{"compound": "Sr₂CaPbTe₄", "space_group": "P2/m", "method": "r²SCAN", "lattice constant a [Å]": 8.066, "lattice constant b [Å]": 4.658, "lattice constant c [Å]": 8.088, "density [g/cm³]": 5.406, "mean distance to the nearest neighbour [Å]": 3.267, "β of the conventional cell [°]": 109.4}
{"compound": "LiBC4N4", "space_group": "P-43m", "method": "DFT-LDA", "calculated smallest direct gap [eV]": 6.497}
{"compound": "CdSnS₂", "space_group": "P4/mmm", "method": "r²SCAN", "density [g/cm³]": 5.510, "mean distance to the nearest neighbour [Å]": 2.807, "lattice constant a [Å]": 3.981, "lattice constant c [Å]": 5.615, "mean distance from the Cd site to its 6 nearest neighbours [Å]": 2.812}
{"compound": "MnGa", "space_group": "Pm3̄m", "method": "HISS", "remark": "without LO-TO splitting", "highest zone-center phonon frequency [cm⁻¹]": 174}
{"compound": "CsTaAs2", "space_group": "I-42d", "method": "rSCAN", "remark": "doubtful: the gap is so narrow that the bands may be inverted", "hole mass (harmonic mean over directions) [m_e]": 0.177}
{"compound": "Pb₄SnSe₅", "space_group": "R3̄m", "method": "GGA-PBEsol", "lowest optical phonon at the zone centre (negative if imaginary) [cm⁻¹]": 33.75}
{"compound": "In₃Ga₃Al₂Sb₈", "space_group": "R3m", "method": "GGA-PBEsol", "lowest optical phonon at the zone centre (negative if imaginary) [cm⁻¹]": 20.21, "mean lattice thermal conductivity at 300 K [W/(m K)]": 8.738, "lattice thermal conductivity across the c axis at 300 K [W/(m K)]": 9.961, "lattice thermal conductivity along the c axis at 300 K [W/(m K)]": 6.291, "mean lattice thermal conductivity at 300 K with a single isotope of each element [W/(m K)]": 8.818}
{"compound": "Ga₄Al₂AsSb₅", "space_group": "P3m1", "method": "DFT-LDA", "formation energy [eV per atom]": -0.14}
{"compound": "Ga₅P₂As₃", "space_group": "Cm", "system": "external pressure of 6 GPa", "method": "MACE-MPA-0 (machine-learned potential)", "volume [Å³ per atom]": 20.9}
{"compound": "BaAlGaTe₄", "space_group": "P4̄2m", "method": "r²SCAN", "lattice constant a [Å]": 8.627, "lattice constant c [Å]": 6.758, "density [g/cm³]": 4.915, "mean distance to the nearest neighbour [Å]": 2.781}
{"compound": "PdCu₇", "space_group": "Fm3̄m", "method": "PET-OMat-S (machine-learned potential)", "bulk modulus [GPa]": 141}
{"compound": "YVO₄ (yttrium orthovanadate)", "space_group": "I4₁/amd", "experiment": "highest zone-centre phonon = 891.1 cm⁻¹ (Raman)", "method": "vdW-DF-cx", "remark": "without LO-TO splitting", "highest zone-center phonon frequency [cm⁻¹]": 898}
{"compound": "W₂Ni", "space_group": "I4/mcm", "method": "r²SCAN", "density of states within about 0.4 eV of the Fermi level [states/eV per atom]": 0.881}
{"compound": "antiperovskite Sr3PbO", "space_group": "Pm-3m", "system": "+2% biaxial strain in the (110) plane", "method": "vdW-DF2", "calculated band gap [eV]": 0.00}
{"compound": "GaAlAsSb", "space_group": "P3m1", "method": "GGA-PBEsol", "calculated band gap [eV]": 0.26}
{"compound": "Cs₃Au₂Cl", "space_group": "Immm", "method": "GGA-PBEsol", "volume [Å³ per atom]": 43.7}
{"compound": "LaAu₂Cu₂", "space_group": "I4/mmm", "method": "SOGGA", "volume [Å³ per atom]": 18.9}
{"compound": "YRh₂NiB", "space_group": "P4/mmm", "system": "uniaxial [100] strain of -1%", "method": "GGA-PBEsol", "density of states within about 0.2 eV of the Fermi level [states/eV per atom]": 0.065, "energy relative to the unstrained cell [meV/atom]": 1.341, "uniaxial stress, positive in tension [GPa]": -3.144}
{"compound": "Mg₂CdZnO₄", "space_group": "P4̄m2", "method": "rMS-RPBEl", "calculated smallest direct gap [eV]": 1.547}
{"compound": "CsBrF₆ (caesium hexafluorobromate)", "space_group": "R3̄m", "method": "HSE", "formation energy [eV per atom]": -1.47}
{"compound": "BaAg₂SnTe₄", "space_group": "I222", "method": "optB88-vdW", "bulk modulus [GPa]": 26}
{"compound": "BiIn₃S₂Te₄", "space_group": "R3m", "system": "cell parameters taken from BiSc₃S₂Te₄", "method": "HSE06+D3(BJ)", "density of states within about 0.2 eV of the Fermi level [states/eV per atom]": 0.116}
{"compound": "ScSbSe", "space_group": "P4/nmm", "method": "MACE-MPA-0 (machine-learned potential)", "shear modulus (Hill average) [GPa]": 33.51, "Young's modulus (Hill average) [GPa]": 83.86, "elastic constant C11 [GPa]": 105.8, "elastic constant C12 [GPa]": 52.38, "elastic constant C13 [GPa]": 19.70, "elastic constant C33 [GPa]": 112.9}
{"compound": "CsZn₄BiAs₂", "space_group": "P4/mmm", "system": "external pressure of 1 GPa", "method": "r²SCAN", "lowest optical phonon at the zone centre (negative if imaginary) [cm⁻¹]": -43.26}